Compound, Symmetry, Case, measured, Method, Result
fergusonite LuNbO4, C2/c, -, -, r2SCAN+D3(BJ)-ATM, computed lowest direct band-gap energy E_dir 4.181 eV
NaBiF4, "I4_1/amd, tetragonal", -, -, DFT-HSE06, computed lowest direct band-gap energy E_dir 6.232 eV; polycrystalline shear modulus in the Voigt-Reuss-Hill approximation 24.58 GPa; modulus of elasticity (Hill average) 65.24 GPa; c11 108.5 GPa; c12 30.27 GPa; c13 38.59 GPa
zinc-blende CdSe, "F-43m, cubic", ε_biax = -3% in the (111) plane, "unstrained CdSe (zincblende, F-43m): band gap 1.7 eV (300 K)", DFT-HSE06, computed lowest direct band-gap energy E_dir 1.446 eV
tetragonal zircon BiVO4, "I4_1/amd, tetragonal", ε_biax = +0.8% in the (001) plane, -, DFT-HSE06, computed lowest direct band-gap energy E_dir 3.833 eV
Sn2Nb2O7, "C2/m, monoclinic", -, -, DD-r2SCANH+SOC, computed lowest direct band-gap energy E_dir 3.161 eV
Cu2ZnSiS4, Pmn21, -1.5% biaxial strain in the (001) plane, "unstrained Cu2ZnSiS4 (wurtz-stannite, Pmn21): smallest direct gap 3.39 eV (single crystal, E perpendicular to c, extrapolated to 0 K, piezoreflectance)", DD-RSH-CAM, computed lowest direct band-gap energy E_dir 3.388 eV
Ta2O5, "C2/m, monoclinic", -, "Ta2O5 (Amm2): band gap 4.0 eV (powder, diffuse reflectance)", BLYP, computed lowest direct band-gap energy E_dir 3.163 eV
γ-TaNO, -, ε_biax = +1.2% in the (100) plane, "unstrained TaNO (C2/m): smallest direct gap 2.59 eV (powder, optical)", DFT-r2SCAN, computed lowest direct band-gap energy E_dir 2.791 eV
ZnAl2GeN4, Pm, on the lattice of ZnAl2SnN4, -, MS1, computed lowest direct band-gap energy E_dir 1.255 eV
rhombohedral KNbO3, "R3m, rhombohedral", "uniaxially strained by +1.5% along [1-100], zero transverse strain", -, HSEsol, computed lowest direct band-gap energy E_dir 4.662 eV
ordered Mg0.25Cd0.75S, "P3m1, trigonal", +1.5% [0001] uniaxial strain, -, DFT-PBEsol, computed lowest direct band-gap energy E_dir 1.378 eV
Cs2CaI3Cl, Immm, -, -, r2SCAN+D4, computed lowest direct band-gap energy E_dir 4.809 eV
Cs2HfCl4Br2, C2/m, "+3% biaxial strain in the (100) plane, other dimensions held", -, DFT-HSE06, computed lowest direct band-gap energy E_dir 5.023 eV
CsPdBr3, "C2/m, monoclinic", ε_biax = +3% in the (100) plane, -, DFT-HSE06, computed lowest direct band-gap energy E_dir 2.610 eV
NaLaTe2, "P-3m1, trigonal", -, -, evGW0@r2SCAN, computed lowest direct band-gap energy E_dir 3.072 eV
ordered In0.5Al0.5O, "Pna2_1, orthorhombic", -, -, DFT-HSE06, computed lowest direct band-gap energy E_dir 2.657 eV
Mg2Zn2S3Se, P3m1, on the lattice of Cd2Zn2S3Se, -, DFT-HSE06, computed lowest direct band-gap energy E_dir 2.975 eV
BiSe2, P-1, -, -, r2SCAN50, computed lowest direct band-gap energy E_dir 2.921 eV
ordered Mg0.25Cd0.75Te0.75S0.25, "Cm, monoclinic", -, -, B1WC, computed lowest direct band-gap energy E_dir 1.823 eV
AgSbSe2, "Pnma, orthorhombic", lattice fixed to that of AgSbS2, -, DFT-r2SCAN, computed lowest direct band-gap energy E_dir 1.437 eV
ordered Mg0.75Zn0.25Se, "Amm2, orthorhombic", ε_biax = +1% in the (010) plane, -, DFT-HSE06, computed lowest direct band-gap energy E_dir 3.082 eV
Ba2LaTaO6, "C2/m, monoclinic", ε_biax = -2% in the (001) plane, -, evGW0@r2SCAN, computed lowest direct band-gap energy E_dir 5.556 eV
KBaBiI6, "P312, trigonal", -, -, DFT-HSE06, computed lowest direct band-gap energy E_dir 3.783 eV
YHBr2, P63/mmc, +1.2% biaxial strain in the (0001) plane, -, HSE06+D3, computed lowest direct band-gap energy E_dir 4.677 eV; energy relative to the unstrained structure 2.233 meV/atom; mean in-plane normal stress in the tension-positive convention 1.335 GPa